Q: What does PET-OMat-S (machine-learned potential) give for ordered Mg0.5Cd0.5Y in P4mm (remark: without LO-TO splitting)?
A: The highest zone-center phonon frequency is 181 cm-1.

Task: estimate the HSE12s result for A15 Ta3Au in Pm-3n (+1% uniaxial strain along [001], other dimensions held) (remark: without LO-TO splitting).
Answer: highest zone-center phonon frequency 251 cm-1

Task: estimate the DFT-r2SCAN result for BePbSb2 in I-42d (+1% biaxial strain in the (100) plane) (remark: without LO-TO splitting).
Answer: highest zone-center phonon frequency 460 cm-1

Q: What does r2SCAN+D3(BJ) give for In3GaSe3S in R3m (remark: without LO-TO splitting)?
A: The highest zone-center phonon frequency is 278 cm-1.

Task: estimate the DFT-PBEsol result for chalcopyrite AgTlSe2 (remark: without LO-TO splitting).
Answer: highest zone-center phonon frequency 177 cm-1

Task: estimate the HISS result for TiAgF6 in P-1 (remark: without LO-TO splitting).
Answer: highest zone-center phonon frequency 683 cm-1

Q: What does DFT-PBEsol give for Al1 As2 B1 in P-4m2 ((001) biaxial strain, ε = +0.75%) (remark: without LO-TO splitting)?
A: The highest zone-center phonon frequency is 614 cm-1.

Q: What does DFT-PBEsol give for Al1 As1 In4 P4 in Imm2 (remark: without LO-TO splitting)?
A: The highest zone-center phonon frequency is 388 cm-1.

Task: estimate the MACE-MPA-0 (machine-learned potential) result for B1 Hf3 N1 in R3m (remark: without LO-TO splitting).
Answer: highest zone-center phonon frequency 547 cm-1

Task: estimate the DFT-r2SCAN result for Ca1 Co1 Fe1 P2 in I-4m2 (remark: doubtful: it relaxed to a cell whose proportions differ from the given one's by over 8%; without LO-TO splitting).
Answer: highest zone-center phonon frequency 415 cm-1

Q: What does PET-OMAD-S+D3(BJ) (machine-learned potential) give for Bi1 S6 Sb3 in Cm (remark: without LO-TO splitting)?
A: The highest zone-center phonon frequency is 292 cm-1.

Task: estimate the PET-MAD-S 1.6 (machine-learned potential) result for As3 Be4 Na1 in R-3m (remark: without LO-TO splitting).
Answer: highest zone-center phonon frequency 608 cm-1

Q: What does SevenNet-l3i5 (machine-learned potential) give for ZrMo2SiC4 in P3m1 (remark: doubtful: it relaxed to a cell whose proportions differ from the given one's by over 8%; without LO-TO splitting)?
A: The highest zone-center phonon frequency is 888 cm-1.

Task: estimate the DFT-r2SCAN result for H6 Ir1 La1 in R-3m ((11-20) biaxial strain, ε = -1.2%) (remark: without LO-TO splitting).
Answer: highest zone-center phonon frequency 2164 cm-1

Q: What does Tersoff (force field) give for zinc-blende GaN in F-43m (remark: without LO-TO splitting)?
A: The highest zone-center phonon frequency is 788 cm-1.
Experimentally, it has a highest zone-centre phonon of 552 cm⁻¹.

Task: estimate the DFT-PBEsol result for Al1 C2 Cs1 O6 in R-3 (remark: without LO-TO splitting).
Answer: highest zone-center phonon frequency 1437 cm-1

Q: What does r2SCAN+rVV10 give for As2 Ge1 Te4 in R-3m (-2.4% axial strain in the [1-100] direction) (remark: without LO-TO splitting)?
A: The highest zone-center phonon frequency is 203 cm-1.

Q: What does DFT-PBEsol give for Cs2 Ga1 H6 Na1 in Fm-3m (remark: without LO-TO splitting)?
A: The highest zone-center phonon frequency is 1376 cm-1.

Q: What does DFT-PBEsol give for Fe1 Mn1 O3 in R3 (remark: without LO-TO splitting)?
A: The highest zone-center phonon frequency is 562 cm-1.

Task: estimate the DFT-r2SCAN result for Mg1 Se3 Te1 Zn3 in P3m1 (remark: without LO-TO splitting).
Answer: highest zone-center phonon frequency 306 cm-1

Task: estimate the DFT-PBEsol result for MgCrCl6 in R-3 (remark: without LO-TO splitting).
Answer: highest zone-center phonon frequency 321 cm-1

Task: estimate the DFT-PBEsol result for Ca2 Ge1 Se4 Sn1 in P2/m ((001) biaxial strain, ε = -0.75%) (remark: without LO-TO splitting).
Answer: highest zone-center phonon frequency 222 cm-1

Task: estimate the MACE-MPA-0 (machine-learned potential) result for Ca1 Mg1 S1 Se1 in Amm2 (-3.6% axial strain in the [010] direction) (remark: without LO-TO splitting).
Answer: highest zone-center phonon frequency 325 cm-1

Task: estimate the DFT-PBEsol result for rock-salt TaO (remark: without LO-TO splitting).
Answer: highest zone-center phonon frequency 156 cm-1

Task: estimate the DFT-PBEsol result for Al2 In1 P2 Sb1 in Cm (remark: without LO-TO splitting).
Answer: highest zone-center phonon frequency 432 cm-1

Task: estimate the DFT (LDA) result for Cd1 S3 Sn1 in R-3 (remark: without LO-TO splitting).
Answer: highest zone-center phonon frequency 341 cm-1

Task: estimate the PET-OMat-S (machine-learned potential) result for Cu2 Mg3 Ni1 Y6 in Cmmm ((010) plane strained biaxially by +1%, remaining dimensions unchanged) (remark: without LO-TO splitting).
Answer: highest zone-center phonon frequency 223 cm-1

Task: estimate the MACE-MPA-0 (machine-learned potential) result for Ag1 Te1 Tl1 in P4/nmm (remark: without LO-TO splitting).
Answer: highest zone-center phonon frequency 98 cm-1

Task: estimate the PET-MAD-S 1.6+D3(BJ) (machine-learned potential) result for Cs2CdH4 in I4/mmm (remark: without LO-TO splitting).
Answer: highest zone-center phonon frequency 1089 cm-1

Task: estimate the DFT-r2SCAN result for Mg2 O3 Zn1 in C2/m (remark: without LO-TO splitting).
Answer: highest zone-center phonon frequency 567 cm-1

Task: estimate the DFT-r2SCAN result for Cd1 F6 Si1 in R-3 ((10-10) biaxial strain, ε = -1%) (remark: without LO-TO splitting).
Answer: highest zone-center phonon frequency 712 cm-1

Q: What does DFT-r2SCAN give for Sc2S2Te in P-3m1 (remark: without LO-TO splitting)?
A: The highest zone-center phonon frequency is 312 cm-1.